Crystal; Space group; Method; Calculated band gap [eV]; expt.
CsMgVO4; R3; HSE06; 5.5; -
In3AsSe2S; Pmn21; HSE06+D3; 1.7; -
Pb2GeS4; C2/c; HSE06; 1.2; Pb2GeS4 (α, monoclinic, P21/c): band gap = 2.29 eV
Mg2AsI; R-3m; r2SCAN+rVV10; 1.1; -
K2ReNCl4; P4mm; HSE06; 2.0; -
Na2TeO3; P21/c; DD-r2SCANH with spin-orbit coupling; 5.6; -
Na3InSiS4; P21; HSE06; 3.0; -
NaSe; P63/mmc; HSE06; 1.4; -
KAuCdPo2; I-4m2; r2SCAN+rVV10; 0.0; -
AlVO2F4; Pc; r2SCAN+rVV10; 2.2; -
BeGeN2; Pm; HSE06; 4.8; BeGeN2 (Pmc21): band gap = 4.9 eV (powder, diffuse reflectance)
CsLiCd2Bi2; P-3m1; HSE06; 0.0; -
Na2PtH4; I4/mmm; HSE06; 3.2; -
CaCl2; Pbcn; HSE06; 7.2; CaCl2 (Pnnm): band gap = 10.5 eV (single crystal, XPS and quantum yield)
Hg3Ga2Te5Br2; C2; r2SCAN+rVV10; 1.4; -
CaMg4Sn2Ge; P4/mmm; r2SCAN; 0.0; -
brannerite-type ZnV2O6; C2/m; DD-r2SCANH with spin-orbit coupling; 4.0; band gap = 2.09 eV (powder, diffuse reflectance)
Rb2NiF6; Fm-3m; HSE06; 4.7; -
CaZn2Al2; I4/mmm; r2SCAN+rVV10; 0.0; -
SrGaGeH; P3m1; HSE06; 1.0; -
Ca2YN2; P-3m1; r2SCAN; 0.0; -
KCaIrH6; F-43m; G0W0 with spin-orbit coupling; 5.1; -
ZrHg3; Pm-3m; r2SCAN; 0.0; band gap = 0 eV (a metal, no gap)
WOSCl; C2; HSE06; 1.6; -
RbTaO2Cl2; P4/mmm; HSE06; 3.4; -
Li3SbS3; R3m; DD-r2SCANH with spin-orbit coupling; 4.0; -
K3AuS; Pm-3m; r2SCAN; 2.0; -
Zn2PI; P-4m2; HSE06; 2.0; -
SrPtCd2; Cmcm; r2SCAN; 0.0; -
CaZn2As2; P-3m1; HSE06; 1.2; -
KTl4; I4/mmm; r2SCAN; 0.0; -
KI2O5F; Pc; DD-r2SCANH with spin-orbit coupling; 5.5; -